According to MACE-MPA-0 (machine-learned potential), TiMoIr3Co3 (space group P-4m2) has a second-order elastic constant C44 of 166.2 GPa, a polycrystalline Poisson's ratio ν (Hill average) of 0.276, an isotropic aggregate VP of 5.726 km s⁻¹, a speed of sound (shear waves, polycrystal) of 3.187 km s⁻¹ and a Debye temperature from elastic constants of 445.9 K.
At the TPSS level, ZrSi3O8 (space group P2/m) (remark: doubtful: it includes the strain energy of another functional's geometry) shows a ΔEf of -2.8 eV per atom.
At the PET-OMAD-S (machine-learned potential) level, MgAgCu intermetallic (space group Imma, no. 74) shows an atomic volume of 16 Å3/atom.
At the EAM (force field) level, B11 TiAg (space group P4/nmm) shows an atomic volume of 18 Å3/atom. Experimentally, TiAg (P4/mmm) has a volume of 17.17 Å³/atom (diffraction).
At the PET-MAD-S 1.6 (machine-learned potential) level, Ti4C3N (space group Pm-3m, no. 221) shows a lowest zone-centre optic mode frequency (negative when imaginary) of 253.9 cm-1.
At the GGA-PBEsol level, ZrNb4VN6 (space group P3m1) shows an atomic volume of 10 Å3/atom.
At the GGA-PBE level, lead zirconium titanium oxide (Pb3ZrTi2O9) (space group P4/mmm, no. 123) shows a hole effective mass mh* harmonically averaged over directions of 1.647 m_e.
At the MACE-MPA-0 (machine-learned potential) level, AuCu3-type Pd3Mg shows an atomic volume of 16 Å3/atom.